1. tetragonal perovskite PbTiO3, uniaxial [110] strain of +4.5%: DFT (PBEsol) (remark: doubtful) unit cell dimension c 4.010 Å, D_calc 7.997 g/cc, mean strain normal to the load axis -2.158 %; vs expt.: unstrained PbTiO3 (P4mm): density = 7.72 g/cm³ (ceramic); unstrained PbTiO3 (P4mm): a = 3.904, c = 4.157 Å (295 K, experimental ambient value quoted from Joseph et al.)